Calculated properties

| compound | symmetry | case | method | remark | result | measured |
|---|---|---|---|---|---|---|
| Cu5Ni4Co | C2/m | - | PBEsol+DMFT | - | maximum long-time d-shell magnetic moment in the paramagnetic phase 1.391 μ_B; highest instantaneous on-site magnetic moment of the d electrons 1.753 μ_B; quasiparticle mass enhancement factor m*/mb 3.529 | - |
| Mg2Si | Fm-3m | - | MS-PBEl | - | volume 21.5 A^3/atom | volume = 21.34 Å³/atom (diffraction) |
| Sn2V(101) surface | I4/mcm | film thickness 8.3 Å | HSEsol | - | vacuum work function 4.34 eV | - |
| AuSb | R-3m | - | hybrid DFT (HSE06) | - | N(E) within ~0.2 eV of EF 0.401 states/eV per atom; average electron speed at the Fermi level 10.81 10⁵ m/s | - |
| Zr2AuB2 | Cmmm | - | hybrid DFT (HSE06) | doubtful: it includes the strain energy of another functional's geometry | formation energy -0.83 eV atom⁻¹ | - |
| RuLi4H6 | R-3c | neutral V_Li center (8-fold site), periodic cell with 44 atoms | DFT-PBEsol | - | net spin magnetic moment per cell 1 μ_B; maximum local spin moment 0.234 μ_B | - |
| PtIn2 | Fm-3m | - | OFR2 | - | N(E) within ~0.4 eV of EF 0.420 states/eV per atom | - |
| Ca4GeTe3S2 | P1 | - | DFT (LDA) | - | formation energy -1.53 eV atom⁻¹ | - |
| Nb2Cu3O8 | P-1 | - | AM05 | not the ground state | net spin moment 0.13 Bohr magnetons per atom | - |
| Re3MnCa2O16 | Cm | - | r2SCAN+D3(BJ) | doubtful | CBM effective mass 8.34 m₀ | - |
| PbNiNa2O4 | P2/m | neutral V_Na center (site 1 of 2), periodic cell with 32 atoms | DFT (r2SCAN) | - | net spin magnetic moment per cell 7 μ_B; maximum local spin moment 1.646 μ_B | - |
| Sc6Se5S(010) surface | C2/m | film thickness 17.1 Å | hybrid DFT (HSE06) | - | calculated VBM–CBM gap 0.00 eV | - |
| Ni3Pd | P4/mmm | - | DFT-PBEsol | - | N(E) within ~0.2 eV of EF 1.597 states/eV per atom; average electron speed at the Fermi level 2.379 10⁵ m/s; electron spin polarization in an energy window around EF -74.22 %; VRH shear modulus G 89.37 GPa; polycrystalline Young's modulus (Hill) 235.8 GPa; elastic tensor component C11 345.6 GPa | - |
| Pt2Sc3(10-10) surface | P-3m1 | film thickness 3.9 Å | DFT-PBEsol | - | surface energy per unit area 1.82 J/m2 | - |
| Ag9Ga2Sn | P4/mmm | neutral Ga vacancy, 24-atom cell | DFT (LDA) | doubtful | N(E) within ~0.4 eV of EF 0.327 states/eV per atom | - |
| Ag3BiTe4 | C2/m | neutral Bi-on-Ag antisite (site 2 of 2), 24-atom cell | DFT (LDA) | - | N(E) within ~0.4 eV of EF 0.403 states/eV per atom | - |
| Pt2ZrHfLa2(001) surface | Ibam | film thickness 9.3 Å | PET-MAD-S 1.6 (machine-learned potential) | - | surface energy per unit area 1.32 J/m2 | - |
| Al | Immm | - | hybrid DFT (HSE06) | - | N(E) within ~0.4 eV of EF 0.376 states/eV per atom | - |
| CuAgSnS2Se | P21 | - | hybrid DFT (HSE06) | doubtful: it includes the strain energy of another functional's geometry | enthalpy of mixing ΔH_mix from the Cmc21 end members Ag2SnS2Se and Cu2SnS2Se 1.432 meV per atom | - |
| D03-ordered AlFe3 | - | Ga_Fe center (next to 8 Fe), Ga doping level: 16.7% | vdW-DF-cx | doubtful: the cells may differ in a second way, such as a distortion that only some of them made, so their differences needn't come from the stated change | N(E) within ~0.4 eV of EF 1.027 states/eV per atom; electron spin polarization in an energy window around EF -48.04 %; net spin magnetic moment per cell 9.766 μ_B; maximum local spin moment 2.517 μ_B | - |
| monoclinic RbPO3 | P2_1/c, no. 14 | potassium substituting for rubidium, 1 in every 8 substituted | hybrid DFT (HSE06) | - | substitution energy E_sub 0.01 eV | - |
| Al3Ag5 | - | film with its surfaces parallel to the (100) planes, ~9 Å slab cut parallel to {103} of the tetragonal parent structure, with Pd occupying the outermost Ag sites | DFT (LDA) | - | vacuum work function 4.63 eV | - |
| AlGa2As3 | R3 | Cd_Al center (site 2 of 2), 1 of 4 replaced | hybrid DFT (HSE06) | - | calculated gap between the highest occupied and lowest unoccupied levels 0.000 eV | - |
| Cr2ZrBa3O9 | P-3m1 | neutral V_O center (next to 2 Cr), periodic cell with 30 atoms | DFT (r2SCAN) | - | mean radial shift ⟨Δr⟩ of the defect's first neighbours (negative if inward) 0.233 angstrom; largest displacement of a host atom 0.233 angstrom | - |